| compound | symmetry | system | method | remark | result | observed |
|---|---|---|---|---|---|---|
| Ca3Al | P4/mmm | on the lattice of Ca3Mg | HISS | - | average vF 2.814 10⁵ m/s | - |
| SeTeY2 | R3m, rhombohedral | +0.75% [11-20] uniaxial strain | BEEF-vdW | doubtful | average vF 2.741 10⁵ m/s | - |
| AgCuLaY | F-43m, cubic | - | DFT (LDA) | doubtful | average vF 3.268 10⁵ m/s | - |
| InLaSnZn | Pmmm, orthorhombic | - | DFT-HSE06 | doubtful | average vF 6.617 10⁵ m/s | - |
| Ag3Cd | P-6m2, hexagonal | - | MS-PBEl | doubtful | average vF 11.75 10⁵ m/s | - |
| Ru2InSn | P4/mmm | - | BEEF-vdW | doubtful | average vF 4.832 10⁵ m/s | - |
| LuCoC2 | Amm2 | - | r²SCAN+SOC | doubtful | average vF 2.515 10⁵ m/s | - |
| NbRuVW | F-43m, cubic | with the lattice vectors of VWMoRu | OFR2 | doubtful | average vF 2.805 10⁵ m/s | - |
| P3Sn | Pmm2, orthorhombic | - | vdW-DF3-opt2 | doubtful | average vF 5.526 10⁵ m/s | - |
| BaY | P-3m1 | - | HSE03+SOC | doubtful | average vF 2.028 10⁵ m/s | - |
| L12 AlTi3 | - | - | revTPSS | doubtful | average vF 1.762 10⁵ m/s | - |
| InSc2Te | R3m, rhombohedral | - | DFT-r2SCAN | doubtful | average vF 2.798 10⁵ m/s | - |
| LaEr2Tl | P4/mmm | - | DFT-PBEsol | - | average vF 0.800 10⁵ m/s; electron spin polarization in an energy window around EF -77.82 %; maximum spin magnetic moment on a single atom 2.460 Bohr magnetons | - |
| Ba2GaPt | R3m, rhombohedral | - | WC | doubtful | average vF 2.571 10⁵ m/s | - |
| B19 AuTi | - | ε_biax = +1.5% in the (001) plane | DFT-r2SCAN | - | average vF 3.674 10⁵ m/s; electron spin polarization in an energy window around EF 6.57 %; maximum spin magnetic moment on a single atom 1.018 Bohr magnetons; E_strain 5.083 meV per atom; mean biaxial stress (tension positive) 3.040 GPa | AuTi (Pmma): ordered moment 0.15 μB (for Ti, at 2 K, by neutron diffraction, on a polycrystal) |
| Ga2PtRu | P4/mmm, tetragonal | - | DFT-PBEsol | doubtful | average vF 5.365 10⁵ m/s | - |
| AuPdSn | I4mm, tetragonal | with the lattice vectors of AgAuSn | DFT-r2SCAN | doubtful | average vF 9.347 10⁵ m/s | - |
| Ta2NbIn | P4/mmm | - | HSE12 | doubtful | average vF 4.586 10⁵ m/s | - |
| ZrIr2In | P4/mmm | - | DFT-PBEsol | doubtful | average vF 5.562 10⁵ m/s | - |
| Co2NiW | P4/mmm, tetragonal | - | r²SCAN+rVV10 | - | average vF 2.488 10⁵ m/s | - |
| CdSn | Pm-3m, cubic | - | vdW-DF3-opt2 | doubtful | average vF 12.17 10⁵ m/s | - |
| LaNi2Si | R-3m | - | DFT-HSE06 | - | average vF 5.851 10⁵ m/s | - |
| AgBaSn | P-6m2, hexagonal | - | OFR2 | - | average vF 5.008 10⁵ m/s | - |
| ZrS | P4/nmm | - | DFT (LDA) | doubtful | average vF 5.273 10⁵ m/s | - |
| BeCu2 | I4/mmm | - | LAK | doubtful | average vF 9.996 10⁵ m/s | - |
| Pt3Cd | Pm-3m | - | DFT-HSE06 | doubtful | average vF 4.990 10⁵ m/s | - |
| ZrInSi2 | P4/mmm | on the lattice of ZrInAl2 | LAK | doubtful | average vF 6.932 10⁵ m/s | - |
| IrNi3 | Pm-3m, cubic | - | DFT-HSE06 | doubtful | average vF 3.861 10⁵ m/s | - |
| IrMgPtSc | F-43m, cubic | - | DFT-r2SCAN | - | average vF 4.705 10⁵ m/s; G_VRH 36.90 GPa; VRH Young's modulus 102.7 GPa; C11 167.9 GPa; C12 151.5 GPa; C44 87.66 GPa | - |
| STi | P63/mmc, hexagonal | - | HISS | - | average vF 3.278 10⁵ m/s | - |
| AgBa2Ga | R3m, rhombohedral | - | DFT-PBEsol | doubtful | average vF 2.949 10⁵ m/s | - |
| PdCu2Ag | P4/mmm | on the lattice of PdCu2In | MS2 | - | average vF 7.137 10⁵ m/s | - |